With DFT (LDA), we obtain for LaInO3 in P63/mmc (-2% uniaxial strain along [11-20]) a computed smallest direct gap of 2.579 eV.
Calculations on Al1 As1 B5 P5 in No. 6 (-1% uniaxial strain along [010]) with GFN1-xTB (tight binding) yield a computed smallest direct gap of 0.348 eV.
Calculations on hexagonal LiO in No. 194 with WC yield a computed smallest direct gap of 2.156 eV. In experiments on it, the optical gap is 3.0 eV (powder, 295 K, UV/Vis diffuse reflectance).
With mBEEF, we obtain for SrCa2As2 in P-3m1 (-1.2% biaxial strain in the (0001) plane) a computed smallest direct gap of 2.455 eV.
With DFT-HSE06, we obtain for chalcostibite CuSbS2 in Pnma a computed smallest direct gap of 1.611 eV. As measured, it has a smallest direct gap of 1.6 eV (300 K, optical absorption).
With r2SCAN+rVV10, we obtain for B2 Ca1 Ge1 O6 in No. 148 a computed smallest direct gap of 5.711 eV.
With DFT-r2SCAN, we obtain for F1 Ga1 Li2 O2 in No. 164 a computed smallest direct gap of 5.451 eV.
Calculations on Be1 Cd4 Se5 in No. 82 (at 2 GPa) with DFT-HSE06 yield a computed smallest direct gap of 2.029 eV.